Computed values

With PBEsol, we obtain for SnWO5 (space group Pm) a theoretical smallest direct gap of 0.850 eV.
With LDA, we obtain for SnAlS$_{2}$F (space group P4/mmm) a c$_{44}$ of 51.62 GPa.
Calculations on TiGe$_{2}$TaO$_{6}$ (space group Fm$\bar{3}$m) with PBEsol yield an average volume per atom of 12.0 A^3/atom.
Calculations on PbGeTi$_{2}$O$_{6}$ (space group P4/mmm) with PBEsol yield a calculated density of 6.709 g/cc, a mean NN distance of 2.086 Å, an a of 3.880 Å, a unit-cell edge length c of 7.751 Å and a mean Ge-site bond distance (CN = 12) of 2.711 Å.
Calculations on SnGe2SeTe2 (space group Imm2) (+1.2% biaxial strain in the (001) plane) with PBE yield an a of 4.266 Å, a unit-cell edge length b of 6.156 Å, a unit-cell edge length c of 13.16 Å, a calculated density of 5.747 g/cc, a mean NN distance of 2.839 Å and a minimum first-shell coordination distance d$_{min}$ of Ge of 2.830 Å.
With PET-OMat-S (machine-learned potential), we obtain for Cd$_{2}$ZnS$_{2}$Se (space group I$\bar{4}$m2) ((001)-plane biaxial strain: -0.5%) a frequency of the lowest Γ-point optical mode (negative values denote imaginary frequencies) of 43.68 cm⁻¹.
Calculations on AuAlSe$_{2}$ (space group R3m) with PBE+SOC yield an electronic density of states near the Fermi level (within about 0.2 eV) of 0.170 states/eV per atom and an average Fermi velocity of 3.242 10⁵ m/s.
Calculations on Al$_{3}$B$_{4}$N$_{7}$ (space group Cm) with rVV10 yield an electron effective mass of 0.47 m_e.
With GFN1-xTB (tight binding), we obtain for TiSe$_{2}$ (titanium diselenide) (space group P4$_{2}$/nmc) (remark: doubtful) an average volume per atom of 19.5 A^3/atom. Experimentally, TiSe2 (P-3m1) has a volume of 21.80 Å³/atom (diffraction).
With r2SCAN, we obtain for CsCr4O8 (space group I4/m) a largest on-site spin moment of 2.470 μB.
Calculations on CsTiBr$_{3}$ (space group P6$_{3}$/mmc) ((0001)-plane biaxial strain: +3%) with PW91 (remark: doubtful: the k-mesh, or the interpolation on it, may be too coarse) yield a net magnetization of 0.28 μB per atom.
With PBE, we obtain for γ'-molybdenum monocarbide (space group P6$_{3}$/mmc) an average volume per atom of 10.5 A^3/atom.
Calculations on fcc lanthanum (space group Fm$\bar{3}$m) with PBEsol yield a c$_{44}$ of 22.51 GPa. Experimentally, it has a C44 of 18 GPa (fcc, single crystal, 298 K, metastable fcc phase).
Calculations on LiScO$_{2}$ (lithium scandate) (space group P6$_{3}$/mmc) with PBE yield an E$_{form}$ of -2.85 eV per atom.
With GFN1-xTB (tight binding), we obtain for diamond-cubic Ge (space group Fd-3m) a Voigt–Reuss–Hill shear modulus of 32.77 GPa, a modulus of elasticity (Hill average) of 84.94 GPa, a c$_{11}$ of 103.9 GPa, a c$_{12}$ of 52.21 GPa, a c$_{44}$ of 38.42 GPa and a VRH Poisson's ratio of 0.296. Experiment gives Ge (Fd-3m) a shear modulus of 55.3 GPa, a Young's modulus of 130 GPa, a C11 of 129 GPa (single crystal, 300 K), a C12 of 48.26 GPa (diamond, single crystal, 298 K), a C44 of 66.7 GPa (cubic, single crystal) and a Poisson's ratio of 0.278 (diamond cubic, 125 to 375 K).
Calculations on Zn3SSeTe (space group P3m1, no. 156) with PBE yield a harmonic mean of the directional hole effective masses of 0.207 m_e.
Calculations on BaCa2F6 (space group P-3m1) (P3m1 order with 33% unlike pairs) with PET-MAD-S 1.6+D3(BJ) (machine-learned potential) yield an E$_{form}$ of -4.24 eV per atom.
Calculations on Nb3AsP2 (space group C2) with r²SCAN+rVV10 yield an average volume per atom of 16.4 A^3/atom.
With PBE, we obtain for CsSnF3 (space group Pm-3m) a harmonic mean of the directional hole effective masses of 0.212 m_e.
With MACE-MPA-0+D3(BJ) (machine-learned potential), we obtain for Al$_{2}$TeO$_{6}$ (space group P$\bar{4}$2$_{1}$m) a bulk modulus B of 197 GPa.
Calculations on ordered AlP$_{0.5}$Sb$_{0.5}$ (space group R3m) ((0001)-plane biaxial strain: -2%) with PBEsol (remark: without LO-TO splitting) yield a maximum zone-center phonon frequency (no LO-TO splitting) of 421 cm⁻¹.
With PBE+D3(BJ), we obtain for TiReS$_{2}$Se$_{2}$ (space group P$\bar{6}$m2) an E$_{form}$ of -0.67 eV per atom.
With HSE06@PBE, we obtain for ordered WS$_{1.5}$Te$_{0.5}$ (space group Pmc2$_{1}$) (-3.6% [100] uniaxial strain, lateral dimensions fixed) a theoretical bandgap of 1.24 eV.
With rev-vdW-DF2, we obtain for Zr$_{2}$V$_{3}$W$_{4}$Mo (space group Cmm2) an average volume per atom of 16.0 A^3/atom.